Within HSE06, NaScSe2 (P-3m1) is found to have a volume of 23 Å³ per atom.
Within HISS, cubic AlTe (Fm3̄m) is found to have a volume of 24 Å³ per atom.
C-type Lu₂Si₂O₇ was studied in PBEsol+D3(BJ), where its volume equals 12 Å³ per atom. Experimentally, it has a volume of 12.51 Å³/atom (293 K, diffraction).
Within PBEsol, orthorhombic Mo₂CSi (Pmm2) is found to have a volume of 13 Å³ per atom.
tetragonal InAsS₄ (I4̄) was studied in r²SCAN+D4, where its volume equals 26 Å³ per atom.
Within rev-vdW-DF2, rock-salt ScS is found to have a volume of 17 Å³ per atom. Experiment gives ScS (Fm-3m) a volume of 17.23 Å³/atom (diffraction).
Within r²SCAN+D3(BJ), tetragonal BeAg₂TiSe₄ (I4̄2m) is found to have a volume of 23 Å³ per atom.
Within LAK, trigonal CsSiO₆I (P312) is found to have a volume of 16 Å³ per atom.